DFT results

NbWCN [P3m1], (11-20) surface, 8.7 Å film by r2SCAN+SOC -> work function 4.4 eV
BN [P6̄m2, #187], 2D sheet, layer count 1 by rev-vdW-DF2 -> electron affinity 1.7 eV; vs measured: BN (cubic, F-43m): electron affinity = -0.3 eV
Au2Mg [I4/mmm] by LAK -> density of states within about 0.4 eV of the Fermi level 0.286 states/eV per atom
ceria (CeO2) [Fm-3m] by GGA-PBEsol -> mean electronic relative permittivity 7.821, long-wavelength refractive index (mean over directions) 2.797, birefringence (extraordinary less ordinary index) 0.000; vs measured: electronic permittivity = 5.31 (fluorite), refractive index = 2.1 (fluorite, visible)
hexagonal close-packed Mg by LDA -> volume 22 Å³/atom; vs measured: volume = 23.24 Å³/atom (diffraction)
AlN, neutral N vacancy, 36-atom supercell, Al-rich conditions by r²SCAN (remark: doubtful: it includes the strain energy of another functional's geometry) -> formation energy 3.5 eV
In6TeSSe4 [Cm], sheet, 1 layer by r2SCAN+D4 (remark: doubtful) -> ionization energy 6.0 eV
WMoSe₂Te₂ [P3m1, #156], Bi at the Te position (next to 3 Mo), on 1 of 8 sublattice sites by PBE+D3(BJ) -> computed widest gap near the Fermi level 0.350 eV, computed gap between filled and empty levels 0.000 eV
W₃MoSi₈ [C2/m, #12], Sn at the Si position (site 1 of 3), on 1 of 24 sublattice sites by GGA-PBE -> lattice constant a 9.161 Å, lattice constant b 9.181 Å, lattice constant c 4.581 Å, mean distance from the doped site to its 10 nearest neighbours 2.721 Å, change in volume per atom 1.952 %
cubic K₂AgSbCl₆ by r²SCAN (remark: doubtful: it includes the strain energy of another functional's geometry) -> formation energy -1.4 eV/atom
SnTiO₄ (110) [I4₁md, #109], 9.5 Å thick film by rVV10 -> computed smallest direct gap 2.204 eV
In₃NPAs (112̄0) [P3m1, #156], 6.0 Å thick film by MACE-MPA-0 (machine-learned potential) -> surface energy 0.4 J/m2
Pt₆TeSe₁₀S, 2D sheet by HSE (remark: doubtful: it includes the strain energy of another functional's geometry) -> energy of mixing from Pt3Se5S and Pt3TeSe5 as such sheets -0.051 meV/atom
HfSnGeSiO₈ [P1̄, #2] by MACE-MPA-0 (machine-learned potential) -> shear modulus (Hill average) 115.4 GPa, Young's modulus (Hill average) 292.9 GPa, highest zone-centre vibration of the computed cell 803.0 cm⁻¹, energy of mixing from Sn2GeSiO8 and Hf2GeSiO8 in the C2/m structure 5.053 meV/atom, Poisson's ratio (Hill average) 0.269, longitudinal speed of sound in a polycrystal 7.310 km/s
LaLuO3 [Pnma], (100) surface, 8.8 Å film by LDA -> computed band gap 3.2 eV; vs measured: LaLuO3 (Pnma): optical gap = 5.6 eV (at an unstated temperature, on a single crystal)
Y2TaNbO8 [P2] by MACE-MPA-0 (machine-learned potential) -> formation energy -3.3 eV/atom
InCu₂Sb [P6̄m2, #187] by GGA-PBE -> density of states within about 0.2 eV of the Fermi level 0.318 states/eV per atom, mean Fermi velocity 9.712 10⁵ m/s, shear modulus (Hill average) 30.67 GPa, Young's modulus (Hill average) 81.24 GPa, elastic constant C11 109.9 GPa, elastic constant C12 72.38 GPa
SrPd2As2 [I4/mmm], neutral Sr vacancy, 25-atom cell, from the pure elements by r²SCAN (remark: doubtful: it includes the strain energy of another functional's geometry) -> formation energy 3.9 eV
TiCoSi [Pnma] by GGA-PBE -> volume 13 Å³/atom
Pt₃PdGeSi₃ [Pm, #6], Sb at the Si position (next to 1 Pd, 5 Pt and 2 Si), on 1 of 12 sublattice sites by GGA-PBEsol -> substitution energy 1.3 eV
TaMo3S6Se2 [Pm], neutral Mo interstitial, 24-atom cell by GFN1-xTB (tight binding) (remark: doubtful: the cells may differ in a second way, such as a distortion that only some of them made, so their differences needn't come from the stated change) -> density of states within about 0.4 eV of the Fermi level 0.399 states/eV per atom
alpha-Ga₂O₃ by HSE06@PBE -> computed band gap 4.0 eV; vs measured: band gap = 5.1 eV (α, corundum)
Cr3Si-type Nb₃Al by GGA-PBEsol -> density of states within about 0.4 eV of the Fermi level 1.260 states/eV per atom
Al [Fm-3m], (001) surface, 16.1 Å film by SCAN -> work function 4.3 eV; vs measured: work function = 4.41 eV (fcc, (001) face)